First-principles data

With r2SCAN meta-GGA, we obtain for LaPtBiO₆ in P312, no. 149 an atomic volume of 14.6 Å3/atom.

Calculations on PdSi2 in Fm-3m with r2SCAN meta-GGA yield an atomic volume of 16.0 Å3/atom.

With r²SCAN+SOC, we obtain for Ti₂Ta₂N₃ in I4/mmm, no. 139 an atomic volume of 11.2 Å3/atom.

Calculations on SnGe₅Se₅Te in P3m1, no. 156 with DFT-LDA yield an atomic volume of 23.0 Å3/atom.

Measurements on unstrained Ga2Se3 (Cc) find a volume of 24.56 Å³/atom (diffraction). Calculations on Ga₂Se₃ in I4₁md, no. 109 ((001) biaxial strain, ε = +1.2%) with DFT (PBEsol) yield an atomic volume of 28.1 Å3/atom.

With HSE06 hybrid DFT, we obtain for La₂Zn₂Sn in Immm, no. 71 an atomic volume of 26.0 Å3/atom.

Measurements on unstrained GaN (P63mc) find a volume of 11.52 Å³/atom (diffraction). Calculations on wurtzite GaN in P63mc (-2.4% uniaxial strain along [1-100]) with GFN1-xTB (tight binding) yield an atomic volume of 12.8 Å3/atom.

Calculations on KLuO₂ in R-3m, no. 166 with PBEsol+D4 yield an atomic volume of 14.8 Å3/atom.